Simulation summary

Experimentally, AlRu (Pm-3m) has a volume of 13.39 Å³/atom (diffraction). B2 AlRu (space group #221) was studied in PBE, where its V/N equals 13.6 Å3/atom.
triclinic ordered AlAs₀.₅Sb₀.₅ (space group #1) was studied in PBE, where its unit-cell edge length a equals 4.231 Å, its lattice parameter b equals 7.319 Å and its c equals 11.18 Å.
A Fe dopant on a Cr site in rhombohedral CrF₃ (space group #167) (substitution level 1/8) was studied in r2SCAN, where its unit-cell edge length a equals 4.919 Å, its c equals 13.32 Å, its doped-site bond distance d_avg, averaged over the 6 nearest neighbours equals 1.924 Å and its per-atom volume change ΔV/V0 equals 1.160 %.
A nanosheet of beta-CdH₂O₂ (layer number N = 1) was studied in r2SCAN+rVV10 (remark: doubtful), where its hole effective mass mh* harmonically averaged over directions equals 1.277 m0.
A nanosheet of GeP was studied in PBE, where its EA equals 4.05 eV.
Within PET-OMat-S (machine-learned potential), a neutral Ag vacancy in cubic AuAgTi₆ (space group #225) (32-atom supercell, referenced to the pure elements) is found to have a defect formation enthalpy ΔHf of 2.11 eV.
cubic In (space group #229) was studied in PBE+D3 (remark: doubtful), where its DOS near EF (about ±0.4 eV) equals 0.502 states/eV per atom.
The (010) surface plane of orthorhombic BiNaS₂ (space group #43) (t_film = 8.7 Å) was studied in r2SCAN, where its EA equals 3.76 eV.